{"formula": "AlTaO4", "sg": "Pbcn", "case": "(010) surface, 5.6 Å film", "xc": "GGA-PBEsol", "surface energy [J/m2]": 0.9}
{"formula": "ZrSnS4", "sg": "Imma, orthorhombic", "xc": "GGA-PBE", "mean electron mass [m_e]": 0.50}
{"formula": "ScHf3", "sg": "P6_3/mmc, hexagonal", "case": "Zr incorporated on the Sc sublattice, 1 of 6 replaced", "xc": "GGA-PBE", "substitution energy [eV]": 0.0}
{"formula": "galena (lead(II) sulfide)", "case": "(001) slab, d_slab = 8.8 Å", "xc": "GGA-PBEsol", "surface energy [J/m2]": 0.3}
{"formula": "NiAs-type SnCu", "case": "(10-10) slab, d_slab = 10.6 Å", "xc": "r²SCAN", "remark": "doubtful: it includes the strain energy of another functional's geometry", "surface energy [J/m2]": 0.9}
{"formula": "SiTe2 (silicon ditelluride)", "case": "2D slab", "xc": "GGA-PBE", "work function [eV]": 4.8}
{"formula": "HfTe2", "sg": "Fd-3m", "case": "(001) surface, 5.6 Å film", "xc": "GGA-PBEsol", "electron affinity [eV]": 4.7}
{"formula": "3R-molybdenum disulphide", "case": "2D slab, 1-layer slab", "xc": "LDA", "ionization energy [eV]": 6.2, "observed": "MoS2 (2H monolayer, P63/mmc): ionisation energy 6.02 eV (monolayer, UPS)"}
{"formula": "C11b molybdenum digermanide", "case": "neutral Ge vacancy, periodic cell with 27 atoms", "xc": "GGA-PBE", "density of states within about 0.4 eV of the Fermi level [states/eV per atom]": 0.439}
{"formula": "Fe3Co2", "sg": "Fmmm", "case": "(010) surface, 5.9 Å film", "xc": "r²SCAN", "remark": "doubtful: it includes the strain energy of another functional's geometry", "surface energy [J/m2]": 2.5}
{"formula": "ZrTiSi2", "sg": "Pmc2_1, orthorhombic", "case": "(010) slab, d_slab = 10.3 Å", "xc": "r²SCAN", "density of states within about 0.2 eV of the Fermi level [states/eV per atom]": 0.648}
{"formula": "TaNbS2Se2", "sg": "Cm, monoclinic", "xc": "PET-MAD-S 1.6 (machine-learned potential)", "remark": "doubtful: it includes the strain energy of another functional's geometry", "energy of formation [eV/atom]": -1.1}